Calculated properties

We ran r²SCAN on AuCuSr₄Sb₂ in P4/mmm, #123 and found that its θD from the mean sound velocity is 213.3 K.
We ran r²SCAN on GdSb₂O₄Cl in P4/mmm, #123 and found that its θD from the mean sound velocity is 342.9 K.
We ran SevenNet-0 (machine-learned potential) on Co₄Ir₂V₃Ta in Pmc2₁, #26 and found that its θD from the mean sound velocity is 240.0 K.
We ran PBEsol on CrTaTi in Imma, #74 and found that its θD from the mean sound velocity is 337.3 K.
When AlCr in Pm3̄m, #221 is calculated with r²SCAN (remark: not the ground state), the θD from the mean sound velocity is 636.6 K.
We ran PET-MAD-S 1.6 (machine-learned potential) on In₂BP₂As in Cm, #8 and found that its θD from the mean sound velocity is 352.7 K.
We ran PET-OMat-S (machine-learned potential) on Sr₂N₂S in C2/c, #15 and found that its θD from the mean sound velocity is 318.9 K.
We ran PBEsol on AlInCaF₆ in P312, #149 and found that its θD from the mean sound velocity is 233.5 K.
We ran r²SCAN on CoCuP in F-43m (on the lattice of CoCuAs) and found that its θD from the mean sound velocity is 426.3 K.
We ran PBEsol on Pb2HgSSe2 in Cmc21 and found that its θD from the mean sound velocity is 164.6 K.
We ran HSE06 on CaSbO₃ in C2/m, #12 and found that its θD from the mean sound velocity is 460.8 K.
We ran r²SCAN on KIrS2 in R-3m and found that its θD from the mean sound velocity is 329.4 K.
We ran PBEsol on Li₃NbO₄ (trilithium niobate) in C2/m, #12 and found that its θD from the mean sound velocity is 552.7 K.
When Pd₅Re₃ in Cmmm, #65 is calculated with MACE-MPA-0 (machine-learned potential), the θD from the mean sound velocity is 358.0 K.
When NiAs-type IrSn in P63/mmc is calculated with PBEsol, the θD from the mean sound velocity is 262.9 K.
When In₂B₂PAs₃ in Cm, #8 is calculated with PET-OMAD-S (machine-learned potential), the θD from the mean sound velocity is 335.5 K.
When Ba3As2Bi in P-62m is calculated with r²SCAN, the θD from the mean sound velocity is 163.7 K.
We ran r²SCAN on CaAg₂Cl₄ in C2/m, #12 and found that its θD from the mean sound velocity is 158.8 K.
We ran PBEsol on B2 CoTi in Pm3̄m, #221 and found that its θD from the mean sound velocity is 394.4 K. In experiments on it, the Debye temperature is 400 K (from elastic constants, quoted from Siethoff).
When HgLiRbTe₂ in I4̄m2, #119 is calculated with AM05, the θD from the mean sound velocity is 143.2 K.
We ran r²SCAN on CuMoTi₆ in Pmmm, #47 and found that its θD from the mean sound velocity is 383.8 K.
When Nb3AlN in Cmcm (on the lattice of Nb3GaN) is calculated with PBEsol, the θD from the mean sound velocity is 513.6 K.
We ran PBEsol on Ba2Ru4As3P in Amm2 and found that its θD from the mean sound velocity is 303.6 K.
We ran PBEsol on SrTe₃ in P4̄2₁m, #113 and found that its θD from the mean sound velocity is 195.3 K.
When AgGa2S3I in Cm is calculated with r²SCAN, the θD from the mean sound velocity is 229.6 K.
We ran PBEsol on CdAgPS₄ in I4̄, #82 and found that its θD from the mean sound velocity is 208.1 K.
When FeTaB₂ in Pnma, #62 is calculated with PET-OMat-S (machine-learned potential), the θD from the mean sound velocity is 623.9 K.
We ran r2SCAN+D3(BJ) on LiI (lithium iodide) in P6₃/mmc, #194 and found that its θD from the mean sound velocity is 201.3 K. In experiments on LiI (NaCl structure, Fm-3m), the Debye temperature is 177 K (298 K, from elastic constants, from room-temperature elastic constants).
We ran PBEsol on ScRhGa in Pnma and found that its θD from the mean sound velocity is 283.9 K.
We ran PBE0-1/3 on AgMg₂F₅ in Cmcm, #63 and found that its θD from the mean sound velocity is 390.0 K.
We ran r²SCAN on AlCdPTe in R3m, #160 and found that its θD from the mean sound velocity is 272.8 K.
We ran PBEsol on Sn₂Cu₃Ni₃ in Pmmm, #47 and found that its θD from the mean sound velocity is 323.2 K.